Ba2ZrTiO6 (space group Pmm2), +3% biaxial strain in the (001) plane; DFT (LDA); volume per atom 14.0 Å³/atom
Li2Co3F8 (space group R-3m); rev-vdW-DF2; volume per atom 11.5 Å³/atom
Ca6As2Cl3Br3 (space group Pmmm); PET-OMat-S+D3(BJ) (machine-learned potential); volume per atom 27.8 Å³/atom
LuYO3 (space group P3m1); AM05; volume per atom 12.8 Å³/atom
Sc2AlGaO6 (space group Cm); DFT (PBEsol); volume per atom 11.5 Å³/atom
SnTiFe2H2 (space group Amm2); DFT (PBE); volume per atom 10.9 Å³/atom
ScGaO3 (space group R32), P = 8 GPa; DFT (PBEsol); volume per atom 10.3 Å³/atom
BiMnO3 (space group P4mm); rev-vdW-DF2; volume per atom 12.7 Å³/atom
MnFe2Ni9 (space group Cmmm), -1.5% biaxial strain in the (001) plane; MEAM (force field); volume per atom 11.1 Å³/atom
TiWO5 (space group I4mm), at 20 GPa; r2SCAN+SOC; volume per atom 14.4 Å³/atom
FeCo3Cr2O8 (space group Cm); PBE+U; volume per atom 10.8 Å³/atom
WMo (space group R-3m); DFT (PBEsol); volume per atom 15.9 Å³/atom
NbAs (space group I4_1md); PW91; volume per atom 17.7 Å³/atom; vs expt.: volume 17.39 Å³/atom (diffraction)
InAlSb2 (space group R3m); DFT (PBE); volume per atom 33.1 Å³/atom
Ni2AlSb (space group Pmn2_1); MACE-MPA-0 (machine-learned potential) (remark: doubtful: it relaxed to a cell whose proportions differ from the given one's by over 8%); volume per atom 14.6 Å³/atom
GaAl7 (space group R-3m); PET-OMAD-S (machine-learned potential); volume per atom 16.3 Å³/atom
anatase TiO2 (space group I41/amd), -3% biaxial strain in the (100) plane; DFT (r2SCAN); volume per atom 11.0 Å³/atom; vs expt.: unstrained TiO2 (I41/amd): volume 11.36 Å³/atom (diffraction)
VO2 (space group I4_1/amd), P = 3 GPa; DFT (PBE); volume per atom 10.8 Å³/atom; vs expt.: VO2 (P21/c) at ambient pressure: volume 9.84 Å³/atom (diffraction)
PbSnBr6 (space group P312); DFT (LDA); volume per atom 33.0 Å³/atom
AlLuO3 (space group P3m1); MACE-MPA-0 (machine-learned potential); volume per atom 12.4 Å³/atom
TaMo2N3 (space group P-6m2); r2SCAN+D3(BJ)-ATM; volume per atom 10.2 Å³/atom
Ga3AlN2AsP (space group Cm), -0.75% biaxial strain in the (010) plane; PET-OMat-S (machine-learned potential); volume per atom 16.1 Å³/atom
AlBNP (space group P3m1), -3% equibiaxial strain in (0001); PET-OMat-S (machine-learned potential); volume per atom 11.1 Å³/atom
ferroelectric LiTaO3, -1% [11-20] uniaxial strain; DFT (PBEsol); volume per atom 10.5 Å³/atom; vs expt.: unstrained LiTaO3 (R3c): volume 10.56 Å³/atom (diffraction)
GeSi4 (space group R3m), +2% biaxial strain in the (10-10) plane; GFN1-xTB (tight binding); volume per atom 23.0 Å³/atom
TaNbCN (space group Cm), Cm chemical order, 75% hetero-pairs; PET-OMat-S (machine-learned potential); volume per atom 11.3 Å³/atom
TiTa3 (space group R-3m); EAM (force field); volume per atom 17.9 Å³/atom
HfTa4W2C7 (space group R3m), -0.75% equibiaxial strain in (0001); DFT (PBEsol); volume per atom 10.8 Å³/atom
RbKBrI (space group P4/mmm), +1.2% equibiaxial strain in (001); PET-OMAD-S (machine-learned potential); volume per atom 42.8 Å³/atom
zinc blende AlP (space group F-43m); DFT (PBE); volume per atom 20.9 Å³/atom
In2GaAl2As5 (space group R3m); PBE+D3(BJ); volume per atom 25.1 Å³/atom
YGa2 (space group P6/mmm), -3% [0001] uniaxial strain; MACE-MPA-0 (machine-learned potential); volume per atom 20.8 Å³/atom; vs expt.: unstrained YGa2 (P6/mmm): volume 21.10 Å³/atom (diffraction)